Computed values

When trigonal Ag2TeF6 (P-31m, No. 162) is calculated with AM05, the calculated direct gap E_g,dir is 2.520 eV.

When cubic hafnium(IV) nitride (I-43d, No. 220) (uniaxial [110] strain of +3%) is calculated with PBEsol, the calculated direct gap E_g,dir is 0.917 eV. When unstrained Hf3N4 (I-43d) is measured, the band gap is 1.8 eV (at an unstated temperature, by x-ray absorption and emission).

We ran HSE06 on rhombohedral InGa2Al2P5 (R3m, No. 160) and found that its calculated direct gap E_g,dir is 2.198 eV.

When trigonal Cs2AgRhCl6 (P-3m1, No. 164) ((10-10) plane strained biaxially by +2%, remaining dimensions unchanged) is calculated with DD-RSH-CAM+SOC, the calculated direct gap E_g,dir is 5.397 eV.

When zinc-blende gallium nitride (F-43m, No. 216) (under +2.4% shear between [110] and [001]) is calculated with HSE06, the calculated direct gap E_g,dir is 2.918 eV. Experimentally, unstrained GaN (zincblende, F-43m) has a band gap of 3.3 eV (low temperature).

When trigonal GaAlAsSb (P3m1, No. 156) (at p = 2 GPa) is calculated with HSE06, the calculated direct gap E_g,dir is 0.992 eV.

We ran HSE06+D3(BJ) on monoclinic copper aluminum ditelluride (CuAlTe2) (Pm, No. 6) (at p = 0.5 GPa) (remark: doubtful) and found that its calculated direct gap E_g,dir is 1.307 eV. In the lab, CuAlTe2 (I-42d) at ambient pressure shows a band gap of 2.06 eV (approximate).

We ran rVV10 on trigonal HfRuI6 (P-31m, No. 162) ((0001) plane strained biaxially by +1.5%, remaining dimensions unchanged) and found that its calculated direct gap E_g,dir is 1.038 eV.